First-principles data

1. Zn6B2C3O3 (Pmm2, #25): DFT-PBE cell volume per atom 11.8 Å3/atom
2. CoCu3 (Pm-3m): PET-OMat-S (machine-learned potential) cell volume per atom 11.6 Å3/atom
3. antifluorite Na2Te: DFT-PBE cell volume per atom 32.7 Å3/atom [lab value: volume = 32.42 Å³/atom (diffraction)]
4. VTaO5 (Cmmm, #65), at 1.5 GPa: DFT-r2SCAN cell volume per atom 16.9 Å3/atom [lab value: VTaO5 (Pnma) at ambient pressure: volume = 16.19 Å³/atom (diffraction)]
5. α-PbO2-type MgH2, +2% biaxial strain in the (001) plane: SevenNet-l3i5 (machine-learned potential) cell volume per atom 10.3 Å3/atom [lab value: unstrained MgH2 (P42/mnm): volume = 10.27 Å³/atom (diffraction)]
6. Hf2Si3C5 (R3m, #160): optB88-vdW cell volume per atom 12.7 Å3/atom
7. Al3Ga3NAs5 (Pm, #6), -2.4% uniaxial strain along [001]: GFN1-xTB (tight binding) cell volume per atom 20.4 Å3/atom
8. TaAlSr2S6 (C2/m, #12): MACE-MPA-0 (machine-learned potential) cell volume per atom 21.9 Å3/atom
9. SnZr2SrBa2O9 (P3m1, #156), at 16 GPa: rigid-ion Morse (force field) cell volume per atom 13.3 Å3/atom
10. Hf2Rb2O5 (P4/mmm, #123): SevenNet-0 (machine-learned potential) cell volume per atom 16.9 Å3/atom
11. Ga16Fe7Ti6 (I4/mmm, #139): DFT-PBE cell volume per atom 14.7 Å3/atom
12. MoW6Co (P-6m2): MACE-MPA-0 (machine-learned potential) cell volume per atom 15.6 Å3/atom